Experiment gives AlN (P63mc) a volume of 10.43 Å³/atom (diffraction).
Q: What does SevenNet-0+D3(BJ) (machine-learned potential) give for AlN (aluminum nitride) (space group F$\bar{4}$3m)?
A: The cell volume per atom is 10.4 Å³/atom.

Q: What does PET-OMat-S (machine-learned potential) give for ZrN (zirconium nitride) (space group P6$_{3}$/mmc) (+0.75% equibiaxial strain in (10$\bar{1}$0))?
A: The total energy per atom referenced to zero strain is 1.929 meV atom⁻¹ and the average in-plane stress (tensile positive) is 3.473 GPa.